How well do first-principles methods describe C4H14CoN2O6P2 (C2/c)?

Volume. Calculations give 9.16 Å³/atom with r2SCAN+rVV10. In the lab it is 9.47 Å³/atom (293 K, diffraction).